Computed values

* tetragonal platinum(II) sulfide [P42/m, tetragonal]: r²SCAN+D4 volume 17.1 Å³/atom [observed: PtS (P42/mmc): volume 18.36 Å³/atom (diffraction)]